| compound | space group | system | theory | remark | calculated direct gap Eg,dir [eV] | expt. |
|---|---|---|---|---|---|---|
| CdZnGe₂O₆ | R3 | - | HSE06@PBE | - | 3.763 | - |
| cubic silver niobium oxide | - | - | HSE06@PBE | - | 3.657 | AgNbO3 (Pbcm): band gap 2.8 eV (polycrystal, UV-vis absorption) |
| Rb2Zr2O5 | P4/mmm | - | HSE06@PBE | - | 3.629 | - |
| CuAu-type InGaP₂ | - | - | revTPSS | - | 1.010 | InGaP2 (alloy, F-43m): band gap 1.9 eV (295 K) |
| Sn₂SSe | R-3m | - | PBEsol | doubtful: the gap is so narrow that the bands may be crossed or inverted | 0.078 | - |
| ZnS (zinc(II) sulfide) | P6₃/mmc | - | PBE+D3(BJ) | - | 1.513 | ZnS (zincblende, F-43m): band gap 3.8 eV (direct) |
| HfZrN₂I₂ | - | 2D sheet | HSE06@PBE | - | 3.056 | - |
| YSc₂InN₄ | I-4m2 | - | PBEsol | - | 0.667 | - |
| CdZnTe₂ | P3m1 | - | LDA | - | 0.768 | - |
| cubic cesium zirconium iodide | - | biaxially strained by +1.6% in the (001) plane | AM05 | - | 1.701 | - |
| Ca2TiSnO6 | P4/mmm | - | PBE0 | - | 4.712 | - |
| WMo3O12 | Pm | +1.2% uniaxial strain along [100] | HSE06@PBE | - | 4.126 | - |
| GaAl₂N₃ | P3m1 | under biaxial strain of +1.5% in the (10-10) plane, other dimensions fixed | GW (G0W0@PBE) | - | 4.083 | GaAl2N3 (alloy, P63mc): band gap 4.87 eV (film, optical transmittance and reflectance) |
| 4H-silicon carbide | P6₃mc | biaxially strained by -1.5% in the (0001) plane | WC | - | 3.213 | unstrained SiC (3C, F-43m): smallest direct gap 5.8 eV (X5v-X1c critical point transition, assigned with band calculation, reflectivity) |
| LiCaAlF₆ (lithium calcium hexafluoroaluminate) | P-31c | biaxially strained by +0.75% in the (0001) plane | PBEsol | - | 7.753 | unstrained LiCaAlF6 (P-31c): band gap 12.65 eV (single crystal, synchrotron VUV reflection and luminescence excitation spectra) |
| marcasite-type RuP2 | Pnnm | - | HSE06 | - | 1.796 | - |
| CuInSn₂P₄ | I-4 | - | PBE | - | 0.266 | - |
| Bi₂Te₃ (bismuth(III) telluride) | Pnma | - | HSE06@PBE | - | 0.714 | Bi2Te3 (R-3m): smallest direct gap 0.18 eV |
| LiTl₂Bi₃Se₆ | C2/m | biaxially strained by +1.5% in the (010) plane | HSE06@PBE | - | 1.129 | - |
| PbTiO₃ (lead titanium oxide) | Amm2 | - | GW (G0W0@PBE) | - | 4.327 | - |
| cubic SrHfO3 | Pm-3m | - | LDA | - | 3.888 | SrHfO3 (Pnma): band gap 6.1 eV (film, spectroscopic ellipsometry) |
| Sc2GaAl2N5 | C2/m | on the lattice of Sc2InAl2N5 | PBE | - | 1.625 | - |
| Ba₂SbPO₆ | Fm-3m | - | PBE0@PBE | - | 4.890 | - |
| In₂Ga₃YN₆ | P3m1 | biaxially strained by -1.5% in the (0001) plane | HSE06@PBE | - | 1.620 | - |